Computed values

* CuBiW₂O₈ in P1, triclinic, external pressure of 5 GPa: evGW0@PBEsol calculated band gap 2.07 eV; vs observed: CuBiW2O8 (P1) at ambient pressure: band gap = 1.97 eV (powder, band-edge photoluminescence)
* rhombohedral Al₄C₃ in R-3m, rhombohedral: DD-RSH-CAM calculated band gap 2.31 eV; vs observed: band gap = 3.0 eV (approximate value)
* ordered RuGe₀.₅Si₀.₅ in P2₁, monoclinic, biaxially strained by +2.4% in the (010) plane: DFT-PBEsol calculated band gap 0.00 eV; vs observed: unstrained RuGe0.5Si0.5 (alloy, P213): band gap = 0.2 eV (electrical transport)
* α-KrF₂, external pressure of 1 GPa: r2SCAN+D3(BJ) volume 16.9 Å³ per atom
* MgB₁₂, sheet: DFT-r2SCAN (remark: doubtful) density of states within about 0.2 eV of the Fermi level 0.459 states/eV per atom
* CaBi2O4 in Fd-3m: DFT-PBEsol calculated smallest direct gap 1.706 eV
* MgCd4Zn3Se8 in P3m1, on the lattice of MgCd4Zn3S8: DFT-HSE06 mean distance to the nearest neighbour 2.439 Å, mean distance from the Se site to its 4 nearest neighbours 2.468 Å
* Pb₄Hf₃O₁₀ in I4/mmm, tetragonal: DFT-PBEsol volume 14.4 Å³ per atom
* BaPtO₃ in P6₃22, hexagonal: DFT-r2SCAN (remark: doubtful) electron effective mass 1.79 electron masses
* C₅H₅F₃GaN in P2₁/c, monoclinic: rVV10 bulk modulus 15 GPa
* V₂ReS₄Se₂ in P3m1, trigonal: r2SCAN+D3(BJ) (remark: doubtful: it includes the strain energy of another functional's geometry) formation energy -0.78 eV per atom
* BaPtIrGa₂ in I-4m2, tetragonal: optB88-vdW density of states within about 0.2 eV of the Fermi level 0.420 states/eV per atom